[DFT (PBEsol)] Sr₂BiTaO₆ (Amm2): formation energy per atom = -2.46 eV per atom
[r2SCAN meta-GGA] rutile HfO₂, started as rutile: V/N = 12.4 Å3/atom [measured: HfO2 (P21/c): volume 11.53 Å³/atom (diffraction)]
[r2SCAN meta-GGA] Y₄As₂Te₃ (P6̄m2) (remark: without LO-TO splitting): highest optical phonon frequency at Γ = 220 cm^-1
[r2SCAN meta-GGA] Fe₂CuNi₅ (Pmmm), +1% biaxial strain in the (001) plane, other dimensions held: net magnetization = 1.23 μB per atom
[DFT (PBEsol)] Zr2VRu3Si3 (Amm2), +2% biaxial strain in the (001) plane: density of states within about 0.2 eV of the Fermi energy = 0.656 states/eV per atom, DOS spin polarization near EF = 20.97 %, largest local spin magnetic moment μ_spin = 0.882 μB, ΔE vs. the undeformed cell = 12.31 meV per atom, direction-averaged in-plane stress σip (positive for tension) = 6.666 GPa
[DFT-LDA] CoVSe₄ (Cmmm), at 7.5 GPa: V/N = 17.1 Å3/atom
[DFT (PBEsol)] Sr₂FeNbO₆ (P4/mmm) (remark: doubtful: it includes the strain energy of another functional's geometry): formation energy per atom = -2.63 eV per atom
[DFT (PBEsol)] Zr2N2O (I4/mmm): calculated minimum direct band gap = 1.873 eV
[DFT (PBE)] LaLuAl2O6 (I-42m): effective mass of electrons = 0.77 m0
[GFN1-xTB (tight binding)] Mo₄SSe₇ (P3m1), +2% biaxial strain in the (0001) plane: effective mass of electrons = 0.76 m0
[DFT-LDA] Ba₃SeTe₂ (P6̄m2): hole effective mass (harmonic mean over directions) = 0.417 m0
[DFT (PBE)] rock-salt VN (Fm-3m): formation energy per atom = -0.93 eV per atom [measured: formation enthalpy -217 kJ/mol (298 K)]